Simulation summary

Mo2RuNb [F-43m, No. 216] was studied in PET-OMAD-S (machine-learned potential), where its mean atomic volume equals 15.3 Å^3/atom.
Within DFT-LDA, MgO [P42/mnm, No. 136] is found to have a mean atomic volume of 12.0 Å^3/atom. In experiments on MgO (Fm-3m), the volume is 9.34 Å³/atom (diffraction).
BaMgZnGa2 [F222] was studied in MACE-MPA-0 (machine-learned potential), where its mean atomic volume equals 24.5 Å^3/atom.
In2CuAsSe2 [I-4m2, No. 119] ((001) in-plane biaxial strain of -1.5%) was studied in DFT (PBEsol), where its mean atomic volume equals 25.2 Å^3/atom.
Within GFN1-xTB (tight binding), AlGaInP3 [P3m1, No. 156] ((0001) in-plane biaxial strain of +0.5%) is found to have a mean atomic volume of 23.4 Å^3/atom.
Within r2SCAN meta-GGA, half-Heusler BiPdLu is found to have a mean atomic volume of 24.1 Å^3/atom.
Within PET-OMat-S (machine-learned potential), Pb3Hg2Se3Te2 [Cm] is found to have a mean atomic volume of 32.0 Å^3/atom.
Within rVV10, HgNO2 [P21/c] (at 1.5 GPa) is found to have a mean atomic volume of 15.8 Å^3/atom.
Within BEEF-vdW, CsLiGeF6 [P312] (+3% biaxial strain in the (0001) plane) is found to have a mean atomic volume of 18.5 Å^3/atom.
ZnCaGe [P63/mmc, No. 194] was studied in DFT-LDA, where its mean atomic volume equals 20.1 Å^3/atom.
AlScN2 [Pmmn, No. 59] was studied in DFT (PBEsol), where its mean atomic volume equals 9.8 Å^3/atom.
Within r2SCAN meta-GGA, Ta2Ca3O8 [C2/m, No. 12] (remark: doubtful: two programs disagree under PBEsol) is found to have a mean atomic volume of 14.6 Å^3/atom.
Bi2In2Se5 [P-3m1, No. 164] ((0001) in-plane biaxial strain of -1.5%) was studied in rVV10, where its mean atomic volume equals 28.1 Å^3/atom.
Within SevenNet-0 (machine-learned potential), MgCN2 [R-3m, No. 166] ((0001) in-plane biaxial strain of +1.5%) is found to have a mean atomic volume of 11.5 Å^3/atom.
Within SCAN+rVV10, SnInAu [P42/mmc, No. 131] is found to have a mean atomic volume of 23.4 Å^3/atom.
Within r2SCAN meta-GGA, Rb2TeBr4I2 [I4/m, No. 87] is found to have a mean atomic volume of 39.1 Å^3/atom.
Within HISS, L12 Rh3Nb ((111) in-plane biaxial strain of -3%) is found to have a mean atomic volume of 13.5 Å^3/atom. In experiments on unstrained Rh3Nb (Pm-3m), the volume is 14.43 Å³/atom (diffraction).
Within DFT-LDA, PtMo [Pmma, No. 51] is found to have a mean atomic volume of 14.7 Å^3/atom.
Within PET-OMAD-S (machine-learned potential), Sn8GeSi [I-4, No. 82] is found to have a mean atomic volume of 31.8 Å^3/atom.
Within r2SCAN meta-GGA, ZnInScSe3 [Cmcm, No. 63] ((010) in-plane biaxial strain of -1%) is found to have a mean atomic volume of 24.6 Å^3/atom.
Within WC, AgScI4 [I-4] (at 3 GPa) is found to have a mean atomic volume of 33.0 Å^3/atom.
Al2NP [Pmn21, No. 31] (at a pressure of 12 GPa) was studied in r2SCAN meta-GGA, where its mean atomic volume equals 13.4 Å^3/atom.
W2TiCN2 [P3m1, No. 156] was studied in r2SCAN meta-GGA, where its mean atomic volume equals 10.2 Å^3/atom.
Zr3HfGe4 [Cm, No. 8] was studied in r2SCAN meta-GGA, where its mean atomic volume equals 18.6 Å^3/atom.
Au2Ag2SeS [Pm, No. 6] was studied in DFT (PBEsol), where its mean atomic volume equals 22.8 Å^3/atom.
Within vdW-DF3-opt2, Ga3In2BSb6 [Pmm2, No. 25] is found to have a mean atomic volume of 29.1 Å^3/atom.
GaInScN3 [P3m1, No. 156] (under uniaxial strain of -0.75% in the [0001] direction) was studied in DFT (PBEsol), where its mean atomic volume equals 11.0 Å^3/atom.
Within DFT-LDA, VFe2Si [Fm-3m] (at 7.5 GPa) is found to have a mean atomic volume of 10.2 Å^3/atom. In the lab, VFe2Si (Fm-3m) at ambient pressure shows a volume of 11.15 Å³/atom (diffraction).
Within PET-OMat-S (machine-learned potential), Ta2O5 [Pmmn] (at 5 GPa) is found to have a mean atomic volume of 13.8 Å^3/atom. In experiments on Ta2O5 (Pmmm) at ambient pressure, the volume is 12.73 Å³/atom (diffraction).
Within SOGGA, Au8TiTa [Cmmm, No. 65] is found to have a mean atomic volume of 16.6 Å^3/atom.
Within MACE-MPA-0 (machine-learned potential), InTeS [Cmcm, No. 63] (at a pressure of 4.5 GPa) is found to have a mean atomic volume of 24.9 Å^3/atom.
NbWGe2 [P-6m2, No. 187] was studied in vdW-DF3-opt2, where its mean atomic volume equals 16.4 Å^3/atom.